Relaxed structures from a DFT study of interstitial Cr in SrBi2Ta2O9 (Cmc21)

They can include metastable forms and reference structures, such as a clean host or a free molecule. Learned potentials proposed many of the starting structures, and made any amorphous part.

A periodic cell (Bi16CrO72Sr8Ta16, charge +6), relaxed in r2SCAN with forces of up to 0.25 eV/Å left:
113
Lattice="0 0 -11.1166 0 11.1055 -5.5583 12.5713 -2.7764 0" pbc="T T T"
O 10.443 8.399 -15.482
O 1.73 8.393 -15.39
O 6.369 8.31 -15.208
Bi 7.872 6.67 -14.299
O 3.994 7.258 -14.161
O 12.538 4.027 -14
Ta 10.495 4.166 -14.012
Ta 2.143 6.977 -13.992
Sr 0.018 9.734 -14.009
Bi 5.158 9.412 -13.599
Bi 4.988 3.846 -13.53
O 10.419 2.747 -12.706
O 2.084 5.506 -12.705
O 10.471 8.267 -12.694
O 1.688 2.765 -12.572
O 10.658 5.546 -12.574
O 1.793 8.309 -12.598
O 6.889 5.558 -12.495
O 6.569 7.987 -12.453
O 6.349 2.68 -12.323
O 3.974 3.772 -11.365
Cr 6.995 6.721 -11.256
O 0.01 9.934 -11.305
Sr 12.546 -1.342 -11.178
Ta 10.528 1.394 -11.198
O 12.528 1.659 -11.237
Ta 2.146 4.173 -11.209
Sr 0.009 6.945 -11.223
Ta 10.665 6.972 -11.201
O 3.985 9.374 -11.234
Ta 2.116 9.787 -11.223
O 8.544 1.354 -11.149
O 8.595 6.926 -10.96
Bi 7.551 -1.219 -10.77
Bi 7.842 3.502 -10.833
Bi 4.95 1.47 -10.674
Bi 4.225 7.296 -10.589
O 6.41 5.692 -10.072
O 2.206 5.685 -9.951
O 6.277 8.092 -10.034
O 2.13 0.094 -9.944
O 10.434 2.92 -9.939
O 1.773 8.383 -9.87
O 10.596 8.439 -9.921
O 10.8 0.062 -9.816
O 1.71 2.872 -9.819
O 10.854 5.633 -9.808
O 6.18 -0.057 -9.501
O 6.346 2.711 -9.54
O 3.949 1.775 -8.555
O 12.569 -1.595 -8.511
O 8.574 -1.061 -8.536
O 8.569 4.495 -8.477
O 0.017 6.711 -8.53
O 3.906 7.397 -8.508
Ta 10.433 -1.374 -8.424
Ta 2.054 1.438 -8.438
Sr 12.533 1.378 -8.393
Ta 10.405 4.197 -8.416
Ta 1.946 6.945 -8.353
Sr 0.011 9.775 -8.391
Bi 7.528 1.099 -7.951
Bi 4.9 3.869 -7.895
Bi 7.646 6.706 -7.796
Bi 4.957 9.583 -7.786
O 2.107 -0.058 -7.163
O 10.447 8.269 -7.164
O 10.482 2.721 -7.141
O 2.112 5.484 -7.149
O 10.814 -0.044 -7.041
O 1.725 2.734 -7.044
O 10.873 5.526 -7.047
O 1.663 8.301 -7.025
O 6.249 5.406 -6.858
O 6.264 -0.206 -6.751
O 6.326 8.236 -6.791
O 6.21 2.568 -6.748
O 3.949 3.776 -5.817
O 3.977 9.354 -5.796
O 8.584 1.02 -5.69
Ta 10.457 1.375 -5.655
O 0.014 4.36 -5.747
O 8.603 6.6 -5.718
Ta 10.54 6.954 -5.665
O 0.014 10.009 -5.727
Sr 12.567 -1.318 -5.627
Sr 12.543 4.14 -5.591
Ta 2.065 4.155 -5.622
Ta 2.09 9.736 -5.635
Bi 7.503 4.058 -5.333
Bi 5.001 6.994 -5.276
Bi 7.587 -1.186 -5.185
Bi 4.958 1.449 -5.174
O 2.092 0.117 -4.373
O 10.541 2.837 -4.37
O 2.056 5.631 -4.362
O 10.865 0.065 -4.251
O 1.714 2.835 -4.251
O 10.879 5.649 -4.263
O 6.32 5.561 -4.168
O 6.242 0.014 -3.972
O 6.287 2.748 -3.994
O 8.633 4.51 -3.244
O 8.586 -1.06 -3.01
Ta 10.449 -1.354 -2.877
O 0.021 1.215 -2.851
Sr 12.562 1.44 -2.855
O 3.951 1.908 -2.911
Ta 2.057 1.438 -2.827
Bi 7.526 1.142 -2.509
O 2.183 -0.081 -1.622
O 10.744 -0.009 -1.461
O 6.258 -0.057 -1.163

A periodic cell (Bi16CrO72Sr8Ta16, charge +6), relaxed in r2SCAN with forces of up to 0.23 eV/Å left:
113
Lattice="0 0 -11.1166 0 11.1055 -5.5583 12.5713 -2.7764 0" pbc="T T T"
O 10.477 8.364 -15.494
O 1.814 8.305 -15.328
O 6.308 8.394 -15.054
O 8.635 4.494 -14.083
Ta 10.492 4.196 -14.001
O 0.038 6.655 -14.03
O 4.036 6.901 -13.96
Ta 2.085 6.899 -13.94
Sr 0.039 9.658 -13.933
Bi 4.856 4.66 -13.727
Bi 7.665 6.785 -13.486
Bi 5.062 9.579 -13.458
O 6.558 2.413 -12.871
O 10.434 2.584 -12.786
O 2.095 5.365 -12.702
O 10.442 8.172 -12.717
O 1.747 2.648 -12.565
O 10.887 5.426 -12.565
O 1.768 8.215 -12.567
O 6.279 5.516 -12.336
O 6.429 8.294 -12.277
O 8.68 0.959 -11.483
O 12.536 1.573 -11.26
O 8.641 6.507 -11.304
O 3.995 9.312 -11.328
O 4.02 3.799 -11.202
Ta 2.187 4.09 -11.183
Sr 0.048 6.905 -11.167
Ta 10.519 6.871 -11.176
Ta 2.149 9.673 -11.183
O 0.011 9.898 -11.247
Sr 0 1.32 -11.15
Ta 10.599 1.342 -11.102
Bi 5.085 7.117 -10.808
Bi 7.664 4.417 -10.655
Bi 7.546 -1.238 -10.563
Bi 4.851 1.627 -10.408
O 2.171 0.036 -9.92
O 10.426 2.827 -9.931
O 2.078 5.56 -9.918
O 10.46 8.38 -9.93
O 10.846 -0.008 -9.787
O 1.708 2.76 -9.813
O 10.867 5.56 -9.795
O 1.778 8.332 -9.8
O 6.321 2.921 -9.558
O 6.223 8.539 -9.573
O 6.228 0.092 -9.467
O 6.351 5.726 -9.529
O 8.592 -1.109 -8.594
O 8.619 4.538 -8.563
O 12.56 -1.69 -8.499
O 12.558 3.918 -8.521
O 3.977 7.129 -8.451
Ta 10.47 -1.456 -8.393
Ta 2.03 1.358 -8.39
O 3.945 1.739 -8.437
Sr 0.016 4.132 -8.381
Ta 10.478 4.159 -8.391
Ta 2.042 6.883 -8.422
Sr 0.027 9.626 -8.385
Bi 5.069 4.267 -8.101
Bi 4.705 9.178 -7.975
Bi 7.539 1.287 -7.918
Bi 7.611 6.828 -7.859
O 2.101 -0.137 -7.15
O 10.503 2.64 -7.163
O 1.988 5.42 -7.154
O 10.533 8.184 -7.161
O 10.836 -0.127 -7.022
O 1.66 2.643 -7.005
O 10.869 5.445 -7.005
O 1.736 8.215 -7.034
O 6.26 2.755 -6.88
O 6.243 8.243 -6.78
O 6.253 -0.069 -6.708
O 6.303 5.489 -6.745
O 3.91 3.845 -5.982
O 8.594 1.032 -5.767
O 3.949 9.216 -5.761
Ta 10.451 1.341 -5.659
O 0.002 4.289 -5.654
O 8.623 6.566 -5.743
O 0.048 9.875 -5.673
Sr 12.558 -1.445 -5.621
Bi 4.784 1.878 -5.581
Ta 2.031 4.141 -5.645
Sr 0.027 6.886 -5.609
Ta 10.472 6.893 -5.629
Ta 2.087 9.666 -5.607
Bi 7.486 -1.258 -5.248
Bi 5.025 7.155 -5.202
Bi 7.458 4.262 -5.137
O 10.452 2.792 -4.356
O 2.108 5.55 -4.354
O 2.171 0.023 -4.347
O 10.803 0.02 -4.219
O 1.893 2.748 -4.24
O 5.865 3.064 -4.151
O 10.898 5.559 -4.249
O 6.305 5.684 -3.938
O 6.377 0.497 -3.833
O 0.054 1.111 -2.951
Ta 10.454 -1.455 -2.859
O 8.621 -0.989 -2.848
Ta 1.971 1.319 -2.84
O 4.07 1.609 -2.774
Sr 0.039 4.141 -2.841
Cr 5.681 1.244 -2.513
Bi 8.704 1.278 -2.49
O 2.135 -0.158 -1.597
O 10.876 -0.088 -1.519
O 5.741 0.045 -1.395

A periodic cell (Bi16CrO72Sr8Ta16, charge +5, atomic moments summing to 0.9 μB), relaxed in r2SCAN with forces of up to 0.25 eV/Å left:
113
Lattice="0 0 -11.1166 0 11.1055 -5.5583 12.5713 -2.7764 0" pbc="T T T"
O 10.47 8.397 -15.483
O 1.69 8.351 -15.402
O 6.186 8.544 -15.111
O 3.955 7.333 -14.164
O 12.544 3.9 -14.124
Ta 10.553 4.145 -14.018
O 8.587 4.469 -13.974
Sr 12.549 6.946 -14.003
Ta 2.099 6.964 -13.989
Bi 7.472 7.033 -13.807
Bi 4.928 4.04 -13.575
Bi 4.937 9.651 -13.504
O 10.463 2.677 -12.724
O 2.073 5.484 -12.728
O 10.601 8.27 -12.739
O 1.693 2.692 -12.608
O 10.917 5.442 -12.61
O 6.325 5.536 -12.618
O 1.666 8.259 -12.615
O 6.343 2.779 -12.355
O 6.288 8.307 -12.374
Bi 7.973 4.464 -11.745
O 8.676 6.602 -11.729
O 3.966 3.833 -11.459
O 8.595 1.037 -11.312
O 0.009 4.338 -11.276
Ta 10.5 6.94 -11.261
O 3.943 9.201 -11.31
Sr 12.57 -1.403 -11.192
Ta 10.458 1.362 -11.21
Ta 2.1 4.142 -11.222
Sr 0.013 6.887 -11.201
O 12.556 7.107 -11.204
Ta 2.076 9.661 -11.185
Bi 5.077 1.658 -10.84
Bi 5.064 7.203 -10.795
Bi 7.517 -1.039 -10.716
O 6.889 5.704 -9.965
O 10.381 8.363 -9.964
O 2.118 0.034 -9.934
O 10.497 2.812 -9.941
O 2.102 5.592 -9.918
O 10.84 0.017 -9.833
O 1.832 2.795 -9.832
O 10.661 5.558 -9.838
O 1.699 8.321 -9.816
O 6.319 8.443 -9.562
O 6.248 0.259 -9.534
O 6.204 3.177 -9.422
Cr 6.987 4.561 -8.748
O 3.999 7.328 -8.556
O 8.573 -0.995 -8.459
O 0.031 1.195 -8.526
O 12.537 3.93 -8.507
Ta 10.431 -1.355 -8.437
Ta 2.023 1.324 -8.434
O 3.953 1.668 -8.37
Sr 0.025 4.125 -8.448
O 8.569 4.113 -8.352
Ta 10.608 4.133 -8.441
Ta 2.188 6.933 -8.433
Sr 12.551 6.914 -8.415
Bi 4.972 9.626 -7.971
Bi 7.529 1.25 -7.865
Bi 7.896 7.55 -7.931
Bi 4.408 3.686 -7.715
O 6.408 5.41 -7.406
O 10.538 2.641 -7.168
O 10.477 8.185 -7.21
O 2.059 -0.139 -7.145
O 1.752 2.725 -7.056
O 2.127 5.435 -7.15
O 1.704 8.231 -7.055
O 10.87 -0.066 -7.04
O 10.788 5.462 -7.047
O 6.326 8.399 -6.772
O 6.232 -0.077 -6.723
O 6.18 2.762 -6.702
O 8.565 1.04 -5.786
O 8.567 6.765 -5.84
O 3.936 9.341 -5.792
Sr 12.551 -1.433 -5.652
Ta 10.429 1.369 -5.678
O 12.554 1.583 -5.662
Ta 10.44 6.939 -5.65
O 12.55 7.138 -5.722
Ta 2.057 9.684 -5.674
O 3.877 3.687 -5.605
Ta 1.967 4.152 -5.585
Sr 12.554 4.16 -5.649
Bi 7.542 -1.208 -5.255
Bi 4.901 7.256 -5.191
Bi 5.011 1.508 -5.082
Bi 7.508 4.261 -5.131
O 2.146 0.036 -4.378
O 10.402 2.828 -4.398
O 2.095 5.615 -4.362
O 10.753 0.013 -4.267
O 10.762 5.574 -4.285
O 1.645 2.776 -4.243
O 6.243 5.696 -4.227
O 6.304 0.047 -3.943
O 6.34 2.831 -3.927
O 12.529 -1.671 -2.966
Ta 10.519 -1.382 -2.886
Ta 2.101 1.384 -2.867
O 3.961 1.761 -2.933
O 8.555 -1.328 -2.795
Sr 12.549 1.365 -2.822
Bi 7.535 1.223 -2.424
O 2.075 -0.109 -1.616
O 10.831 -0.082 -1.492
O 6.158 0.054 -1.17

A periodic cell (Bi16CrO72Sr8Ta16, charge +6), relaxed in HSE06 with forces of up to 0.25 eV/Å left:
113
Lattice="0 0 -11.1166 0 11.1055 -5.5583 12.5713 -2.7764 0" pbc="T T T"
O 10.449 8.433 -15.499
O 1.692 8.392 -15.414
O 6.328 8.362 -15.061
O 8.63 4.508 -14.2
O 3.936 7.336 -14.157
O 0.001 6.752 -14.055
Ta 10.489 4.201 -14.011
Ta 2.09 6.994 -13.985
Sr 0.016 9.752 -14.008
Bi 5.085 9.505 -13.564
Bi 7.431 6.644 -13.479
O 10.46 2.75 -12.687
O 2.13 5.551 -12.685
O 10.479 8.313 -12.739
O 1.894 2.81 -12.607
O 10.794 5.54 -12.648
O 1.717 8.339 -12.616
O 6.113 5.15 -12.549
O 5.762 2.82 -12.375
O 6.223 8.141 -12.327
O 8.617 0.986 -11.33
O 0.04 4.443 -11.298
O 8.627 6.591 -11.336
Ta 10.538 7.084 -11.271
Sr 0.056 1.397 -11.206
Ta 10.413 1.378 -11.229
Ta 1.905 4.243 -11.204
Sr 12.547 4.241 -11.221
O 12.512 7.141 -11.246
O 3.943 9.346 -11.203
Ta 2.081 9.729 -11.201
Cr 5.648 4.073 -11.079
O 4.048 4.25 -10.994
Bi 7.597 -1.295 -10.652
Bi 4.852 1.044 -10.697
Bi 8.686 4.513 -10.707
Bi 4.855 7.385 -10.742
O 6.345 5.253 -10.146
O 6.064 2.808 -10.015
O 10.664 5.503 -9.978
O 2.064 0.07 -9.942
O 10.927 0.092 -9.857
O 1.773 2.854 -9.858
O 10.416 2.858 -9.949
O 2.013 5.669 -9.898
O 10.46 8.43 -9.916
O 1.68 8.394 -9.839
O 6.258 8.418 -9.553
O 6.235 -0.035 -9.527
O 8.665 -0.952 -8.575
O 3.963 1.588 -8.602
O 8.664 4.543 -8.597
Ta 10.529 -1.294 -8.467
O 0.012 1.191 -8.532
O 12.521 3.988 -8.532
O 3.934 7.364 -8.516
Ta 2.1 1.406 -8.43
Sr 0.042 4.19 -8.391
Ta 2.108 6.998 -8.424
Sr 0.013 9.783 -8.42
Ta 10.593 4.165 -8.318
Bi 5.042 9.503 -7.892
Bi 7.643 1.122 -7.829
Bi 4.941 3.938 -7.687
Bi 7.619 6.783 -7.732
O 10.437 8.294 -7.174
O 2.042 -0.04 -7.115
O 10.9 -0.017 -7.067
O 10.479 2.708 -7.141
O 1.776 2.767 -7.08
O 2.067 5.549 -7.14
O 10.873 5.55 -7.069
O 1.677 8.336 -7.064
O 6.265 2.574 -6.809
O 6.278 5.42 -6.828
O 6.374 -0.217 -6.742
O 6.323 8.242 -6.714
O 8.652 1.011 -5.825
O 3.955 3.875 -5.768
O 0.02 4.403 -5.754
O 8.627 6.602 -5.834
Sr 0.054 1.425 -5.653
O 12.533 7.219 -5.742
O 3.962 9.454 -5.712
Ta 2.09 9.717 -5.661
Ta 10.503 1.362 -5.624
Ta 2.045 4.195 -5.646
Sr 0.031 6.956 -5.597
Ta 10.528 6.986 -5.629
Bi 5.09 1.336 -5.227
Bi 7.577 -1.316 -5.133
Bi 7.598 4.277 -5.14
Bi 5.007 7.122 -5.133
O 2.005 0.07 -4.363
O 10.513 2.824 -4.373
O 10.899 0.042 -4.291
O 1.703 2.854 -4.285
O 2.087 5.622 -4.347
O 10.856 5.616 -4.308
O 6.252 2.837 -4.103
O 6.237 5.579 -4.07
O 6.352 0.054 -3.999
O 3.944 1.709 -3.159
O 8.66 -0.849 -2.922
O 0.004 1.231 -2.889
Ta 2.108 1.418 -2.884
Bi 4.855 3.934 -2.942
Sr 0.01 4.217 -2.895
Ta 10.528 -1.335 -2.837
Bi 7.585 1.053 -2.382
O 2.102 -0.017 -1.586
O 10.915 0.013 -1.49
O 6.278 -0.091 -1.162

A periodic cell (Bi16CrO72Sr8Ta16, charge +5, net moment 1 μB), relaxed in HSE06 with forces of up to 0.16 eV/Å left:
113
Lattice="0 0 -11.1166 0 11.1055 -5.5583 12.5713 -2.7764 0" pbc="T T T"
O 10.449 8.422 -15.5
O 1.689 8.388 -15.417
O 6.321 8.362 -15.066
O 8.628 4.519 -14.191
O 3.931 7.335 -14.155
O 0.002 6.746 -14.059
Ta 10.478 4.2 -13.998
Ta 2.086 6.987 -13.991
Sr 0.015 9.741 -13.997
Bi 7.452 6.645 -13.504
Bi 5.079 9.482 -13.517
O 10.458 2.742 -12.692
O 2.107 5.54 -12.691
O 10.477 8.302 -12.73
O 1.876 2.803 -12.609
O 6.093 5.201 -12.552
O 10.811 5.538 -12.645
O 1.719 8.332 -12.618
O 5.753 2.799 -12.395
O 6.251 8.13 -12.324
O 8.606 0.986 -11.331
O 0.012 4.447 -11.3
O 8.625 6.586 -11.334
O 12.513 7.143 -11.251
Sr 0.041 1.394 -11.208
Ta 10.4 1.393 -11.215
Cr 5.578 4.103 -11.158
Ta 1.878 4.239 -11.208
Sr 12.535 4.248 -11.218
Ta 10.547 7.049 -11.246
O 3.959 9.358 -11.235
Ta 2.118 9.715 -11.208
O 3.984 4.247 -10.987
Bi 4.923 1.14 -10.674
Bi 4.973 7.286 -10.706
Bi 7.601 -1.293 -10.639
Bi 8.442 4.57 -10.61
O 6.361 5.34 -10.073
O 6.084 2.865 -9.977
O 2.087 0.063 -9.933
O 10.911 0.083 -9.858
O 1.745 2.847 -9.862
O 10.412 2.852 -9.93
O 10.695 5.543 -9.928
O 1.995 5.663 -9.903
O 10.458 8.436 -9.918
O 1.694 8.391 -9.841
O 6.269 -0.012 -9.511
O 6.293 8.423 -9.528
O 8.664 -0.975 -8.57
O 3.954 1.65 -8.559
Ta 10.533 -1.317 -8.457
O 0.004 1.174 -8.54
O 12.532 3.983 -8.534
O 8.671 4.585 -8.526
O 3.948 7.337 -8.507
Ta 2.098 1.403 -8.433
Sr 0.026 4.189 -8.391
Ta 2.118 6.994 -8.429
Sr 0.018 9.777 -8.429
Ta 10.605 4.173 -8.342
Bi 5.038 9.502 -7.891
Bi 7.669 1.111 -7.846
Bi 4.983 3.92 -7.78
Bi 7.62 6.785 -7.737
O 10.441 8.292 -7.174
O 2.045 -0.039 -7.117
O 10.9 -0.024 -7.07
O 10.482 2.716 -7.144
O 1.734 2.761 -7.083
O 2.063 5.542 -7.145
O 10.898 5.544 -7.06
O 1.675 8.329 -7.072
O 6.29 2.573 -6.836
O 6.298 5.411 -6.824
O 6.387 -0.213 -6.743
O 6.313 8.236 -6.709
O 8.661 0.997 -5.819
O 3.948 3.835 -5.808
O 8.638 6.588 -5.831
Sr 0.048 1.411 -5.651
Ta 2.065 4.182 -5.662
O 0.014 4.408 -5.749
O 12.545 7.221 -5.737
O 3.95 9.383 -5.741
Ta 2.095 9.717 -5.664
Ta 10.514 1.371 -5.629
Sr 0.03 6.949 -5.602
Ta 10.536 6.975 -5.634
Bi 5.089 1.349 -5.251
Bi 7.599 4.29 -5.183
Bi 7.602 -1.288 -5.116
Bi 4.993 7.134 -5.142
O 2.005 0.06 -4.362
O 10.506 2.827 -4.37
O 2.099 5.615 -4.356
O 10.901 0.043 -4.291
O 1.697 2.849 -4.289
O 10.859 5.611 -4.305
O 6.257 2.841 -4.132
O 6.252 5.578 -4.081
O 6.35 0.067 -4.005
O 3.936 1.711 -3.183
Bi 4.858 3.94 -2.976
O 8.66 -0.841 -2.924
O 0.003 1.225 -2.889
Ta 2.107 1.414 -2.894
Sr 0.003 4.216 -2.902
Ta 10.526 -1.33 -2.837
Bi 7.571 1.065 -2.373
O 2.113 -0.021 -1.587
O 10.907 0.009 -1.485
O 6.274 -0.097 -1.161

A periodic cell (Bi16CrO72Sr8Ta16, charge +4, net moment 2 μB), relaxed in HSE06 with forces of up to 0.13 eV/Å left:
113
Lattice="0 0 -11.1166 0 11.1055 -5.5583 12.5713 -2.7764 0" pbc="T T T"
O 10.432 8.454 -15.537
O 1.687 8.401 -15.425
O 6.349 8.342 -15.07
O 8.636 4.479 -14.219
O 3.935 7.327 -14.165
O -0.001 6.777 -14.075
Ta 10.494 4.206 -14.012
Ta 2.09 6.989 -14.005
Sr 0.025 9.757 -13.996
Bi 7.474 6.627 -13.539
Bi 5.082 9.448 -13.491
O 10.466 8.287 -12.76
O 10.511 2.741 -12.726
O 2.069 5.558 -12.706
O 1.84 2.804 -12.637
O 10.771 5.535 -12.64
O 1.735 8.342 -12.63
O 5.748 2.612 -12.492
O 6.274 5.118 -12.511
O 6.236 8.055 -12.34
O 8.616 1.043 -11.369
O 0.045 4.433 -11.266
O 8.62 6.638 -11.266
Ta 10.549 7.064 -11.251
O 12.503 7.132 -11.269
O 3.969 9.486 -11.286
Sr 0.042 1.436 -11.202
Ta 10.418 1.413 -11.227
O 3.969 4.148 -11.177
Cr 5.684 4.053 -11.183
Ta 1.988 4.234 -11.211
Sr 12.552 4.228 -11.232
Ta 2.135 9.728 -11.225
Bi 4.956 1.122 -10.726
Bi 5.052 7.154 -10.661
Bi 7.608 -1.313 -10.632
Bi 8.417 4.631 -10.568
O 6.157 2.822 -9.998
O 10.383 2.899 -9.968
O 10.479 8.47 -9.95
O 2.085 0.071 -9.934
O 10.873 0.113 -9.853
O 1.78 2.843 -9.86
O 6.275 5.423 -9.932
O 10.694 5.568 -9.916
O 2.042 5.672 -9.905
O 1.717 8.396 -9.856
O 6.285 -0.025 -9.531
O 6.304 8.417 -9.521
O 12.544 -1.582 -8.567
O 8.652 -0.981 -8.575
O 12.531 3.989 -8.567
Ta 10.54 -1.317 -8.463
O 3.962 1.631 -8.497
O 8.666 4.608 -8.485
O 3.959 7.332 -8.473
Sr 0.009 9.784 -8.45
Ta 2.127 1.414 -8.442
Sr 0.037 4.187 -8.426
Ta 10.609 4.182 -8.353
Ta 2.12 7.002 -8.442
Bi 7.677 1.092 -7.875
Bi 5.018 9.465 -7.889
Bi 5.013 3.935 -7.811
Bi 7.616 6.776 -7.742
O 10.492 2.706 -7.183
O 2.028 5.561 -7.154
O 10.445 8.281 -7.211
O 1.988 -0.023 -7.128
O 10.886 -0.032 -7.068
O 1.717 2.771 -7.095
O 10.915 5.535 -7.055
O 1.662 8.345 -7.086
O 6.296 2.569 -6.861
O 6.284 5.414 -6.807
O 6.387 -0.206 -6.75
O 6.304 8.224 -6.71
O 8.666 1.026 -5.838
O 3.935 3.885 -5.842
O 0.001 4.414 -5.77
O 8.646 6.601 -5.832
O 3.937 9.403 -5.766
Sr 0.044 1.414 -5.662
Ta 2.062 4.189 -5.68
O 12.544 7.251 -5.75
Ta 2.087 9.727 -5.672
Ta 10.521 1.383 -5.637
Sr 0.038 6.95 -5.608
Ta 10.537 6.988 -5.645
Bi 5.108 1.292 -5.349
Bi 7.593 4.267 -5.165
Bi 5.025 7.082 -5.136
Bi 7.625 -1.287 -5.05
O 1.971 0.062 -4.372
O 10.519 2.86 -4.407
O 2.083 5.629 -4.37
O 10.894 0.07 -4.283
O 1.685 2.868 -4.307
O 10.865 5.646 -4.298
O 6.234 2.825 -4.17
O 6.283 5.599 -4.071
O 6.335 0.083 -4.014
O 3.898 1.722 -3.229
O 8.642 -0.888 -2.963
O 0.005 1.23 -2.911
Ta 2.057 1.412 -2.904
Bi 4.799 3.769 -2.927
Sr 0.013 4.228 -2.874
Ta 10.498 -1.319 -2.845
Bi 7.455 1.182 -2.323
O 2.112 -0.009 -1.596
O 10.897 -0.001 -1.487
O 6.253 -0.108 -1.148

A periodic cell (Bi16CrO72Sr8Ta16, charge +3, net moment 3 μB), relaxed in HSE06 with forces of up to 0.12 eV/Å left:
113
Lattice="0 0 -11.1166 0 11.1055 -5.5583 12.5713 -2.7764 0" pbc="T T T"
O 10.436 8.443 -15.539
O 1.69 8.381 -15.434
O 6.311 8.337 -15.093
O 8.609 4.485 -14.151
O 3.924 7.299 -14.194
O 0.001 6.768 -14.084
Ta 10.453 4.204 -14.029
Ta 2.078 6.973 -14.006
Sr 0.018 9.729 -14.023
Bi 7.418 6.66 -13.57
Bi 5.085 9.523 -13.469
O 10.506 8.279 -12.788
O 10.506 2.729 -12.736
O 10.794 5.523 -12.652
O 2.055 5.552 -12.695
O 1.816 2.783 -12.638
O 6.033 5.398 -12.554
O 1.736 8.336 -12.635
O 5.954 2.705 -12.489
O 6.287 8.176 -12.32
O 8.632 1.059 -11.377
O 0.03 4.409 -11.272
O 8.624 6.656 -11.323
Ta 10.559 7.078 -11.3
O 3.972 9.487 -11.307
Sr 0.049 1.427 -11.225
Ta 10.459 1.413 -11.243
O 3.967 4.042 -11.212
Ta 2.081 4.204 -11.214
Sr -0.001 6.967 -11.247
O 12.506 7.089 -11.231
Ta 2.141 9.709 -11.22
Cr 5.835 4.092 -11.13
Bi 7.524 -1.293 -10.708
Bi 5.103 7.142 -10.726
Bi 8.551 4.668 -10.573
Bi 4.87 1.235 -10.541
O 10.391 2.878 -9.964
O 10.602 5.511 -9.972
O 10.499 8.444 -9.968
O 2.086 0.043 -9.934
O 10.876 0.092 -9.854
O 1.77 2.816 -9.857
O 6.329 5.489 -9.878
O 2.047 5.633 -9.891
O 1.746 8.373 -9.857
O 6.063 2.802 -9.733
O 6.234 -0.04 -9.518
O 6.308 8.431 -9.523
O 12.568 -1.599 -8.582
O 12.531 3.998 -8.598
Ta 10.498 -1.296 -8.485
O 8.647 -0.972 -8.54
O 3.932 1.553 -8.506
O 8.681 4.58 -8.485
O 3.973 7.301 -8.461
Ta 2.043 1.391 -8.438
Sr 0.054 4.189 -8.446
Ta 2.158 6.984 -8.445
Sr 0.026 9.774 -8.445
Ta 10.623 4.152 -8.334
Bi 7.65 1.132 -7.873
Bi 5.051 3.93 -7.915
Bi 5.056 9.529 -7.918
Bi 7.594 6.803 -7.786
O 10.501 2.682 -7.189
O 10.466 8.245 -7.222
O 10.907 -0.055 -7.069
O 1.945 -0.035 -7.114
O 1.722 2.762 -7.09
O 2.017 5.547 -7.142
O 10.925 5.519 -7.058
O 1.663 8.323 -7.091
O 6.311 5.404 -6.861
O 6.343 -0.139 -6.757
O 6.318 2.644 -6.815
O 6.323 8.254 -6.717
O 8.672 1.026 -5.865
O 8.643 6.608 -5.865
O 12.554 1.623 -5.761
O 3.937 3.856 -5.795
O 3.938 9.359 -5.761
Ta 2.1 4.171 -5.676
Ta 10.522 6.984 -5.654
O 12.545 7.223 -5.739
Ta 2.092 9.709 -5.684
Sr 0.049 1.406 -5.64
Ta 10.537 1.362 -5.631
Sr 0.045 6.931 -5.602
Bi 5.066 1.381 -5.253
Bi 7.528 4.26 -5.249
Bi 7.598 -1.241 -5.06
Bi 4.961 7.127 -5.145
O 1.994 0.048 -4.371
O 10.496 2.853 -4.411
O 2.069 5.607 -4.361
O 10.884 0.054 -4.278
O 1.684 2.842 -4.307
O 10.838 5.624 -4.309
O 6.246 2.847 -4.13
O 6.235 5.563 -4.113
O 6.299 0.093 -3.994
O 3.92 1.705 -3.181
O 8.65 -0.975 -2.986
Ta 10.491 -1.341 -2.851
O 0.009 1.201 -2.926
Ta 2.086 1.413 -2.903
Sr 0.029 4.215 -2.859
Bi 4.877 3.924 -2.848
Bi 7.451 1.258 -2.27
O 2.106 -0.03 -1.596
O 10.885 -0.033 -1.49
O 6.278 -0.124 -1.167
